Calculated properties

B1 CaSe was studied in PBEsol, where its lattice constant a equals 5.867 Å, its density equals 3.915 g/cm³, its mean distance to the nearest neighbour equals 2.934 Å, its shortest distance from Se to its first shell of neighbours equals 2.934 Å and its longest distance from Se to its first shell of neighbours equals 2.934 Å. As measured, it has a = 5.91 Å (rocksalt) and a density of 3.82 g/cm³.

Within r2SCAN, B2NAs (space group P-4m2) (uniaxial strain ε = -1.5% along [110]) is found to have a lattice constant a of 2.973 Å, a lattice constant c of 4.291 Å, a density of 4.839 g/cm³, a mean distance to the nearest neighbour of 1.777 Å, a shortest distance from As to its first shell of neighbours of 1.973 Å and a longest distance from As to its first shell of neighbours of 1.973 Å.

Within PBEsol, rutile SnO2 (space group P42/mnm) (at 12 GPa) is found to have a lattice constant a of 4.667 Å, a lattice constant c of 3.189 Å, a density of 7.205 g/cm³, a mean distance to the nearest neighbour of 2.018 Å, a shortest distance from O to its first shell of neighbours of 2.018 Å and a longest distance from O to its first shell of neighbours of 2.046 Å. Experiment gives SnO2 (rutile, P42/mnm) at ambient pressure a = 4.737, c = 3.186 Å (diffraction). Experiment gives SnO2 (tetragonal, P42/mnm) at ambient pressure a density of 7 g/cm³.

Within PBEsol, calcite-type MgCO3 (+0.5% isotropic strain within the (0001) plane) is found to have a lattice constant a of 4.672 Å, a lattice constant c of 14.82 Å, a density of 2.998 g/cm³, a mean distance to the nearest neighbour of 1.456 Å, a shortest distance from C to its first shell of neighbours of 1.294 Å and a longest distance from C to its first shell of neighbours of 1.294 Å. In the lab, unstrained MgCO3 (magnesite, R-3c) shows a = 4.633, c = 15.016 Å and a density of 3 g/cm³ (288 to 293 K).

marcasite-type FeSe2 (+1.2% isotropic strain within the (100) plane) was studied in PBEsol, where its lattice constant a equals 4.690 Å, its lattice constant b equals 5.763 Å, its lattice constant c equals 3.591 Å, its density equals 7.315 g/cm³, its mean distance to the nearest neighbour equals 2.349 Å and its shortest distance from Fe to its first shell of neighbours equals 2.349 Å. Measurements on FeSe2 (Pnnm) find a = 4.788, b = 5.778, c = 3.582 Å (198 K, diffraction, on the paper's own axes). Measurements on unstrained FeSe2 (ferroselite, Pnnm) find a density of 7.134 g/cm³ (298 K, X-ray cell volume).

Cu2La (space group P6/mmm) (2.5 GPa) was studied in PBEsol, where its lattice constant a equals 4.248 Å, its lattice constant c equals 3.674 Å, its density equals 7.694 g/cm³, its mean distance to the nearest neighbour equals 2.656 Å, its shortest distance from Cu to its first shell of neighbours equals 2.453 Å and its longest distance from Cu to its first shell of neighbours equals 2.453 Å. Experiment gives Cu2La (P6/mmm) at ambient pressure a = 4.345, c = 3.819 Å (diffraction).

rock salt NbC was studied in PBEsol, where its lattice constant a equals 4.450 Å, its density equals 7.909 g/cm³ and its mean distance to the nearest neighbour equals 2.225 Å. Measurements on it find a = 4.469 Å (face-centred cubic) and a density of 7780 kg/m³ (298 K).

ordered Ga0.5Al0.5As (space group P3m1) (uniaxial strain ε = +3.6% along [0001]) was studied in PBEsol, where its lattice constant a equals 3.986 Å, its lattice constant c equals 6.837 Å, its density equals 4.351 g/cm³, its mean distance to the nearest neighbour equals 2.469 Å, its shortest distance from As to its first shell of neighbours equals 2.465 Å and its longest distance from As to its first shell of neighbours equals 2.528 Å.